First-principles data

r2SCAN+D4 gives monoclinic divanadium pentoxide (C2/m) a volume per atom of 13 A^3/atom. In experiments on V2O5 (Pmmn), the volume is 12.65 Å³/atom (diffraction).
the study of a molecule's splitting in DFT (r2SCAN, on a path from the gas that only a learned potential relaxed) predicts that a (01-11)-oriented trigonal Mg2 N2 Sr1 surface (P-3m1) (remark: on (01−11)) has a H<sub>2</sub>O dissociation barrier starting from the gas-phase molecule at the r2SCAN level of 0.00 eV.
r2SCAN meta-GGA gives tetragonal Hf8 N9 Sc2 Sn2 (P4/mmm) (remark: the magnetic order is undecided) a net magnetic moment μ of 0.0 μB per atom.
HSE06 hybrid DFT gives Sr3BeIn8I32 (P1) a calculated bandgap energy of 2.5 eV.
r2SCAN+rVV10 predicts that monoclinic F2 Hf1 N8 Y8 (C2/m) has a heat of formation of -2.4 eV atom⁻¹.
r2SCAN meta-GGA gives a (0001)-oriented rhombohedral Ba6 Pd5 surface (R-3) a vacuum work function of 2.2 eV.
r2SCAN+rVV10 gives cubic Ac1 O1 (F-43m) a mass density of 7.99 g/cc, an energy relative to the most stable decomposition products of 212 meV atom⁻¹ and an E<sub>coh</sub> of 6.18 eV atom⁻¹.
HSE06 hybrid DFT gives tetragonal magnesium thioindate (I-42m) a calculated bandgap energy of 2.8 eV.
r2SCAN meta-GGA gives monoclinic nickel tungsten oxide (P2/c) a calculated minimum vertical gap between the valence and conduction bands of 2.29 eV. In experiments on NiWO4 (P2/c), the smallest direct gap is 3.0 eV (nanostructure, UV-Vis-NIR absorbance).
r2SCAN meta-GGA predicts that the (011) surface of AgPSe (Pnma) has a vacuum work function of 5.3 eV.
HSE06 hybrid DFT predicts that tetragonal bismuth copper oxysulfide (P4/nmm) has a calculated bandgap energy of 1.5 eV. Experimentally, BiCuOS (P4/nmm) has a band gap of 1.1 eV (tetragonal ZrCuSiAs type, powder, 300 K, UV-Vis diffuse reflectance).
r2SCAN meta-GGA predicts that rhombohedral In1 Sc1 Se3 (R3c) has a volume per atom of 25 A^3/atom.
r2SCAN meta-GGA gives hexagonal Ge4 K3 O24 Sr5 Ta4 (P-6m2) (remark: the magnetic order is undecided) a net magnetic moment μ of 0.0 μB per atom.
r2SCAN meta-GGA gives the (10-13) surface of La2CuGa3 (P-6m2) a surface formation energy of 1.1 J/m².
r2SCAN meta-GGA predicts that cubic Ca1 Gd1 Tl2 (Fm-3m) has a heat of formation of -0.5 eV atom⁻¹.
r2SCAN meta-GGA predicts that orthorhombic dicalcium lead tetraoxide (Pbam) has an incompressibility of 118 GPa.
r2SCANh predicts that CsAgHfTe3 (Cmcm) has a heat of formation of -0.9 eV atom⁻¹.
band alignment in G0W0 (on r2SCAN's bands) predicts that a (1 0 0)-oriented cubic Cs6 F2 O4 Te1 W1 surface (F-43m) (remark: a learned potential puts a cut that couldn't be used 0.06 J/m² lower; the crystal distorts in a learned potential) has a G0W0 ionization potential of the most stable surface of 3.63 eV and an electron affinity from one-shot GW of -0.29 eV.
HSE06 hybrid DFT gives rhombohedral Al2 Bi1 O6 Y1 (R3) a calculated minimum vertical gap between the valence and conduction bands of 4.24 eV and a calculated E<sub>g</sub> (with SOC) of 3.69 eV.
r2SCAN meta-GGA predicts that cubic La1 Tc27 Ti26 (Pm-3m) has a net magnetic moment μ of 0.0 μB per atom.
r2SCAN+U+rVV10 predicts that trigonal Cu1 Gd2 O4 Rb1 (P-3m1) has a volume per atom of 17 A^3/atom.
r2SCAN meta-GGA predicts that rhombohedral Fe2 Mn3 (R-3m) (remark: the magnetic order is undecided) has a net magnetic moment μ of 0.0 μB per atom.
r2SCAN meta-GGA predicts that monoclinic Ba5 Bi1 Ge5 K1 O21 Zn3 (P2) has a heat of formation of -2.2 eV atom⁻¹.
r2SCAN meta-GGA predicts that trigonal C3 Pt2 Ta4 (P-3m1) has a mass density of 16.20 g/cc, an energy relative to the most stable decomposition products of 106 meV atom⁻¹, an E<sub>coh</sub> of 7.96 eV atom⁻¹ and a DOS at the Fermi level of 0.37 per eV per atom.